First-principles data

* Al3Se [R-3m]: DFT (r2SCAN) heat of formation -0.06 eV per atom
* FePt2Be [I4/mmm]: DFT (r2SCAN) modulus of rigidity (G) 61 GPa, Young's modulus (Y) 167 GPa
* (31-3)-oriented Fe13Ge2 surface [C2/m]: DFT (r2SCAN) E_vac − EF 4.69 eV
* YAG (Y3Al5O12): hybrid DFT (HSE06) calculated direct gap Eg^dir 6.26 eV [measured: band gap = 8.0 eV]
* Ca2AgZn3 [Cm]: DFT (r2SCAN) calculated band-gap energy 0.00 eV
* LaAl [Cmcm]: ab initio molecular dynamics (r2SCAN, at a learned potential's melting point) mean atomic volume of the crystal at the computed melting point from first-principles molecular dynamics 28.30 Å³ per atom
* Ba3Nb2O2(PO4)4 [P-1]: r2SCAN+rVV10 modulus of rigidity (G) 21 GPa, Young's modulus (Y) 56 GPa
* K-phase YSiO2N [C2/c]: hybrid DFT (HSE06) calculated direct gap Eg^dir 5.78 eV, calculated E_gap with SO coupling 5.77 eV
* CrWSe4 [P-6m2]: r2SCAN+rVV10 heat of formation -0.57 eV per atom
* pyrite-type OsS2 [Pa-3], (210) surface: DFT (r2SCAN) surface energy γ 1.80 J/m2
* Cu2ZnSiTeS3 [P1]: r2SCAN+rVV10 cell volume per atom 19.6 Å³ per atom
* Al4V2O9 [P-3c1]: hybrid DFT (HSE06) magnetic moment 0.00 Bohr magnetons per atom
* (110)-oriented Mg2MnGa3 surface [Cmcm]: DFT (r2SCAN) surface energy γ 0.83 J/m2
* RhBO3 [R-3c]: DFT (r2SCAN) magnetic moment 0.00 Bohr magnetons per atom
* orthorhombic BaSi2 [Pnma], (001) surface: DFT (r2SCAN) surface energy γ 0.48 J/m2
* Cs3Mg2H7 [P2_1/m]: DFT (r2SCAN) K0 19 GPa